Computed values

Ag1 Br4 Cs1 Cu1 Li1 in C2, #5 / GGA-PBEsol / conduction-band effective mass 0.54 m_0
Pd1 Pt2 Ta1 in Pmmn, #59 / r2SCAN meta-GGA / volume 15 Å3/atom
Nb2 S7 Se1 W2 in P1, #1, substitutional I on the S site (I_S) (site 6 of 7), 1 of 28 replaced / r2SCAN+D3(BJ)-ATM / density of states within about 0.4 eV of the Fermi energy 0.419 states/eV per atom
2H-NbS2 in P6_3/mmc, #194 / r2SCAN+D3(BJ) / unit-cell edge length a 3.333 Å / c lattice constant 11.95 Å [lab value: a = 3.33, c = 11.95 Å (X-ray diffraction)]
Sc4Ni2ZnGa in R-3m, (10-10) surface, 5.3 Å film / HSEsol / work function Φ 3.5 eV
Fe1 Ni2 O6 Rh1 in R3, #146, neutral Fe antisite on the Rh site (Fe_Rh), 40 atoms per supercell / GGA-PBEsol (remark: doubtful) / net spin magnetization integrated over the cell 9 μ_B / maximum local spin moment 1.443 μ_B
C3 Hf1 Nb1 Ta1 in P4mm, #99, substitutional W on the Ta site (W_Ta) (site 2 of 2), 1 of 8 replaced / GGA-PBEsol / density of states within about 0.4 eV of the Fermi energy 0.299 states/eV per atom
SrNi2Si in Pmmn, (100) surface, 6.0 Å film / DFT-LDA / density of states within about 0.2 eV of the Fermi energy 0.646 states/eV per atom
InGa3Al2As6 in P1, neutral As vacancy (site 3 of 6), 24-atom cell, from the pure elements / PET-OMat-S (machine-learned potential) / E_f 3.1 eV
Pb2 Se1 Sn2 Te3 in C2/m, #12 / HSE06 hybrid DFT (remark: doubtful: it includes the strain energy of another functional's geometry) / E_form -0.4 eV per atom
Zr2CoGe in P21/m / r2SCAN+rVV10 / density of states within about 0.2 eV of the Fermi energy 0.907 states/eV per atom
ScAgTe2 in R3m, (11-20) surface, 4.2 Å film / HISS+SOC / computed min. direct gap 2.663 eV
calcite CaCO3, substitutional P on the O site (P_O), 1 of 24 replaced / HSE06 hybrid DFT / unit-cell edge length a 5.056 Å / c lattice constant 17.54 Å / mean dopant–nearest-neighbour distance 1.746 Å / change in cell volume per atom 4.150 %
Al2 Co1 Fe4(0001) slab in R-3m, #166, d_slab = 11.5 Å / HSE06 hybrid DFT (remark: doubtful: it includes the strain energy of another functional's geometry) / specific surface energy 2.7 J m-2
Li1 O4 Rb1 W1 in I-4, #82 / MACE-MPA-0 (machine-learned potential) / wavenumber of the lowest-lying optical phonon at the Brillouin zone centre (negative if imaginary) 50.34 1/cm
Au3 Cu1, (0001)-cut slab, ~12 Å slab cut parallel to the {0001} planes of the hexagonal parent structure / HSE06 hybrid DFT / computed band-gap energy 0.0 eV